| Crystal | Symmetry | Case | experimental value | Theory | Remark | ω_max(Γ) [cm⁻¹] |
|---|---|---|---|---|---|---|
| R8 Si | R-3 | at 2.5 GPa | Si (Fd-3m) at ambient pressure: highest zone-centre phonon 521 cm⁻¹ (at room temperature, by Raman spectroscopy) | SCC-DFTB (tight binding) | without LO-TO splitting | 494 |
| PtIn2 | Fm-3m | -2% biaxial strain in the (001) plane | - | PBEsol | without LO-TO splitting | 149 |
| Al₃NP₂ | P3m1 | biaxial ε∥ = -3%, (0001) plane | - | PBE | doubtful: the smearing may have much effect on the result; without LO-TO splitting | 656 |
| hcp Mg | P63/mmc | +3% biaxial strain in the (10-10) plane, other dimensions held | unstrained Mg (hcp, P63/mmc): highest zone-centre phonon 7.23 THz (290 K, Γ3+ mode, from force-constant fit to measured phonon data) | PBE | without LO-TO splitting | 234 |
| ordered Mg₀.₂₅Hg₀.₇₅Se | Pm | - | - | MACE-MPA-0 (machine-learned potential) | without LO-TO splitting | 246 |
| Fe₂Pt₃Ni₃ | P4mm | - | - | MACE-MPA-0 (machine-learned potential) | without LO-TO splitting | 242 |
| In2Ga3Sb5 | C2 | - | - | PBE | without LO-TO splitting | 199 |
| KLaTi₂O₆ | Amm2 | - | - | PBE | without LO-TO splitting | 712 |
| In2NP | P3m1 | - | - | PBEsol | without LO-TO splitting | 487 |
| KBa₃Ru₂O₉ | P6₃/mmc | - | - | MACE-MPA-0 (machine-learned potential) | without LO-TO splitting | 740 |
| AlB2-type titanium diboride | P6/mmm | - | - | SevenNet-0 (machine-learned potential) | without LO-TO splitting | 788 |
| zirconium silicon telluride | P4/nmm | - | - | rev-vdW-DF2 | without LO-TO splitting | 328 |
| tantalum diselenide | P6₃/mmc | at the lattice parameters of TaS₂ | - | PBE+D3(BJ) | without LO-TO splitting | 305 |
| cadmoselite (cadmium selenide) | - | - | - | PBE+D3(BJ) | without LO-TO splitting | 185 |
| rock salt lead selenide | - | - | zone-centre TO phonon 44 cm⁻¹ (300 K) | PBEsol | without LO-TO splitting | 44 |
| ferroelectric lithium niobate | R3c | +1.6% uniaxial deformation along [11-20] | unstrained LiNbO3 (R-3): highest zone-centre phonon 738 cm⁻¹ (powder, Raman scattering) | PBE | without LO-TO splitting | 856 |
| calcium fluoride | Pmc2₁ | - | CaF2 (fluorite, Fm-3m): highest zone-centre phonon 323 cm⁻¹ (single crystal, 300 K, Raman spectroscopy) | PBE | without LO-TO splitting | 391 |
| Ge₂Si | C2/m | biaxial ε∥ = +1%, (001) plane | - | Tersoff (force field) | without LO-TO splitting | 486 |
| ordered HgS₀.₅Se₀.₅ | P3m1 | biaxial ε∥ = -1.5%, (0001) plane | - | Stillinger-Weber (force field) | without LO-TO splitting | 343 |
| Bi3Te2Se | P-3m1 | - | - | PBE+D3(BJ) | without LO-TO splitting | 153 |
| ordered Na₀.₇₅Li₀.₂₅S | P-3m1 | - | - | PET-MAD-S 1.6+D3(BJ) (machine-learned potential) | without LO-TO splitting | 440 |
| sulfur | P3₁21 | - | S (orthorhombic (rhombic), Fddd): highest zone-centre phonon 477 cm⁻¹ (100 K, Raman-active Ag internal mode, Raman scattering) | PW91 | doubtful: it relaxed to a cell whose proportions differ from the given one's by over 8%; without LO-TO splitting | 464 |
| ScInBN₃ | P3m1 | - | - | PET-MAD-S 1.6 (machine-learned potential) | without LO-TO splitting | 684 |
| rock salt zirconium nitride | - | -0.75% uniaxial deformation along [001] | - | optB88-vdW | without LO-TO splitting | 498 |
| ordered Sn₁.₅Ge₁.₅N₄ | R3 | - | - | PET-MAD-S 1.6 (machine-learned potential) | without LO-TO splitting | 815 |
| La2SbF2Cl | P4mm | - | - | r2SCAN | without LO-TO splitting | 285 |
| beta-MoGe2 | I4/mmm | -1% biaxial strain in the (001) plane | - | PBEsol | without LO-TO splitting | 268 |
| rock salt indium nitride | Fm-3m | at the lattice parameters of HfN | InN (F-43m): highest zone-centre phonon 457 cm⁻¹ (film, Raman scattering) | PBE | without LO-TO splitting | 363 |
| AgNiSb₂ | P-3m1 | - | - | PET-OMat-S (machine-learned potential) | without LO-TO splitting | 195 |
| ordered Ge₀.₂₅Si₀.₇₅O₂ | Immm | (010)-plane biaxial strain: +3%, cell clamped out of plane | - | r2SCAN | without LO-TO splitting | 871 |
| PdNi₃Si₄ | Pm | - | - | PET-OMat-S (machine-learned potential) | without LO-TO splitting | 404 |
| Mg₂CdCl₆ | C2/m | - | - | PBE+D3(BJ) | without LO-TO splitting | 348 |